Simulation summary

## cubic Sn2K2O3
r2SCAN results
formation enthalpy: -1.59 eV per atom

## WBSe3 (space group P-3m1)
rev-vdW-DF2 results
formation enthalpy: -0.39 eV per atom

## WIn2O6 (space group P321)
r2SCANh results
formation enthalpy: -2.04 eV per atom

## ThIn2I6 (space group P21/c)
r2SCAN+rVV10 results
formation enthalpy: -1.01 eV per atom

## 1T-TaS2 (space group P-3m1)
r2SCAN+rVV10 results
formation enthalpy: -1.19 eV per atom
measured: TaS2 (phase not stated): formation enthalpy = -354 kJ/mol (298.15 K)

## Ta2NbC2P (space group P63/mmc)
r2SCAN results
formation enthalpy: -0.73 eV per atom

## Nb8TiC6As4 (space group P2/m)
r2SCAN results
formation enthalpy: -0.63 eV per atom

## Be13C5N2 (space group I-4m2)
r2SCAN results
formation enthalpy: -0.47 eV per atom

## Rb3TlBi4Se8 (space group R-3m)
r2SCAN+rVV10 results
formation enthalpy: -0.81 eV per atom

## Ba8Zr3TiSe2S14 (space group Cmmm), no spin
vdW-DF3-opt2 results
formation enthalpy: -2.01 eV per atom

## Ca2SrF6 (space group P-3m1)
r2SCAN+rVV10 results
formation enthalpy: -4.28 eV per atom

## Sc18KTe21 (space group P-62m)
r2SCAN+rVV10 results
formation enthalpy: -1.39 eV per atom

## Ga6Hg3Pd2Rh4Ru (space group Pmmm)
r2SCAN results
formation enthalpy: -0.52 eV per atom

## TlBa2TaNb2O10 (space group Cmcm)
r2SCAN results
formation enthalpy: -2.89 eV per atom

## Y2O4 (space group C2/m)
r2SCAN results
formation enthalpy: -3.23 eV per atom

## cubic perovskite ZnAgF3
r2SCAN results
formation enthalpy: -2.00 eV per atom

## ilmenite TiCdO3
r2SCAN+U+rVV10 results
formation enthalpy: -2.56 eV per atom
measured: formation enthalpy = -2.551 eV/atom (298 K, Barin's thermochemical tables)

## AlZrY4Si2 (space group C2/m), no spin
r2SCAN results
formation enthalpy: -0.63 eV per atom

## NiPtTe2 (space group R3m)
r2SCAN+rVV10 results
formation enthalpy: -0.24 eV per atom

## Bi2MnTeO14Se2 (space group P-31c)
r2SCAN+rVV10 results
formation enthalpy: -1.14 eV per atom

## TaMnN2 (space group Cmcm)
r2SCAN results
formation enthalpy: -0.93 eV per atom

## Mg3TiNi2 (space group Fd-3m)
r2SCAN results
formation enthalpy: -0.25 eV per atom

## D011 Al3Ni
r2SCAN results
formation enthalpy: -0.41 eV per atom
measured: formation enthalpy = -150.6 kJ/mol (orthorhombic, 298 K)

## MgY2B4O10 (space group P21/c)
r2SCAN results
formation enthalpy: -3.12 eV per atom